{"compound": "AuZn2Ga", "space_group": "R3m", "method": "MS-PBEl", "remark": "doubtful", "mean Fermi velocity [10⁵ m/s]": 11.82}
{"compound": "AgB", "space_group": "R-3m", "method": "DFT-r2SCAN", "remark": "doubtful", "mean Fermi velocity [10⁵ m/s]": 8.870}
{"compound": "AgRuGa", "space_group": "Pmmm", "method": "LAK", "remark": "doubtful", "mean Fermi velocity [10⁵ m/s]": 5.575}
{"compound": "TiPtNiZn", "space_group": "I-4m2", "system": "-2.25% strain along [100], no Poisson relaxation", "method": "DFT-r2SCAN", "mean Fermi velocity [10⁵ m/s]": 1.792, "energy relative to the unstrained cell [meV/atom]": 4.888, "uniaxial stress, positive in tension [GPa]": -5.369}
{"compound": "MgY2Rh", "space_group": "P4/mmm", "method": "LDA+SOC", "remark": "doubtful", "mean Fermi velocity [10⁵ m/s]": 3.472}
{"compound": "PtPd2Cd", "space_group": "P4/mmm", "method": "DFT-HSE06", "remark": "doubtful", "mean Fermi velocity [10⁵ m/s]": 6.591}
{"compound": "L12 Ni3Ge", "space_group": "Pm-3m", "method": "DFT (LDA)", "mean Fermi velocity [10⁵ m/s]": 1.488}
{"compound": "Ca2IrB", "space_group": "R3m", "method": "HISS+SOC", "remark": "doubtful", "mean Fermi velocity [10⁵ m/s]": 4.805}
{"compound": "Sr2Sc", "space_group": "I4/mmm", "method": "DFT (LDA)", "mean Fermi velocity [10⁵ m/s]": 1.288, "shear modulus (Hill average) [GPa]": 13.52, "Young's modulus (Hill average) [GPa]": 34.28, "elastic constant C11 [GPa]": 39.14, "elastic constant C12 [GPa]": 15.25, "elastic constant C13 [GPa]": 21.17}
{"compound": "AuAsS2", "space_group": "Cm", "method": "DFT (LDA)", "remark": "doubtful: it relaxed to a cell whose proportions differ from the given one's by over 8%", "mean Fermi velocity [10⁵ m/s]": 3.540}
{"compound": "Ti3Te", "space_group": "Pm-3m", "method": "MS0", "remark": "doubtful", "mean Fermi velocity [10⁵ m/s]": 2.536}
{"compound": "Ru2AlCu", "space_group": "R-3m", "system": "on the lattice of Ru2NiCu", "method": "HISS", "mean Fermi velocity [10⁵ m/s]": 5.157}
{"compound": "TiZn3", "space_group": "P4/mmm", "method": "vdW-DF3-opt2", "remark": "doubtful", "mean Fermi velocity [10⁵ m/s]": 4.957}
{"compound": "LaAlSi", "space_group": "P-6m2", "system": "at the lattice parameters of LaAlGe", "method": "HISS", "remark": "doubtful", "mean Fermi velocity [10⁵ m/s]": 4.640}
{"compound": "BaSrPdZn", "space_group": "R3m", "method": "DFT-HSE06", "remark": "doubtful", "mean Fermi velocity [10⁵ m/s]": 4.049}
{"compound": "ZnRh2In", "space_group": "Fm-3m", "method": "TM", "remark": "doubtful", "mean Fermi velocity [10⁵ m/s]": 6.778}
{"compound": "BaSrPdSi", "space_group": "R3m", "method": "rev-vdW-DF2", "remark": "doubtful", "mean Fermi velocity [10⁵ m/s]": 2.686}
{"compound": "VNi2Ag", "space_group": "P4/mmm", "method": "DFT-HSE06", "remark": "doubtful", "mean Fermi velocity [10⁵ m/s]": 4.826}
{"compound": "Sc2ZrIn", "space_group": "Pmmm", "method": "DFT-HSE06", "mean Fermi velocity [10⁵ m/s]": 2.918}
{"compound": "MgWRh2", "space_group": "P4/mmm", "system": "(100) plane strained biaxially by +4.5%", "method": "WC", "remark": "doubtful", "mean Fermi velocity [10⁵ m/s]": 4.587, "energy relative to the unstrained cell [meV/atom]": 55.33}
{"compound": "Cu2AgZn", "space_group": "P4/mmm", "method": "DFT-PBEsol", "remark": "doubtful", "mean Fermi velocity [10⁵ m/s]": 10.37}
{"compound": "Ti3Au", "space_group": "I4/mmm", "system": "at the lattice parameters of Ti3Cu", "method": "DFT-PBEsol", "remark": "doubtful", "mean Fermi velocity [10⁵ m/s]": 1.960}
{"compound": "InGa2Al", "space_group": "P4/mmm", "method": "OFR2", "remark": "doubtful", "mean Fermi velocity [10⁵ m/s]": 11.28}
{"compound": "BaCa", "space_group": "Fd-3m", "system": "at the lattice parameters of BaSr", "method": "r2SCAN-L", "remark": "doubtful", "mean Fermi velocity [10⁵ m/s]": 2.213}
{"compound": "LaIrZn", "space_group": "P-6m2", "method": "OFR2", "remark": "doubtful", "mean Fermi velocity [10⁵ m/s]": 3.690}
{"compound": "PtCd3", "space_group": "P4/mmm", "method": "DFT-HSE06", "remark": "doubtful", "mean Fermi velocity [10⁵ m/s]": 11.21}
{"compound": "PdCd", "space_group": "Pm-3m", "system": "at the lattice parameters of PdIn", "method": "TM", "remark": "doubtful", "mean Fermi velocity [10⁵ m/s]": 7.660}
{"compound": "B19 TiAu", "space_group": "Pmma", "system": "(001) plane strained biaxially by +1.5%", "method": "DFT-r2SCAN", "mean Fermi velocity [10⁵ m/s]": 3.674, "spin polarisation near the Fermi level [%]": 6.57, "largest spin moment on one atom [μB]": 1.018, "energy relative to the unstrained cell [meV/atom]": 5.083, "mean in-plane stress, positive in tension [GPa]": 3.040, "lab value": "unstrained TiAu (orthorhombic Pmma): ordered moment 0.15 μB (for Ti, neutron diffraction)"}
{"compound": "ZrTiLiIn", "space_group": "P4mm", "method": "HSEsol", "remark": "doubtful", "mean Fermi velocity [10⁵ m/s]": 3.061}
{"compound": "RuPt3", "space_group": "P4/mmm", "method": "DFT-HSE06", "remark": "doubtful", "mean Fermi velocity [10⁵ m/s]": 6.124}
{"compound": "Li3Zn", "space_group": "P4/mmm", "method": "r2SCAN+SOC", "remark": "doubtful", "mean Fermi velocity [10⁵ m/s]": 6.591}
{"compound": "SrPtZn", "space_group": "P-6m2", "method": "mBEEF", "remark": "doubtful", "mean Fermi velocity [10⁵ m/s]": 6.577}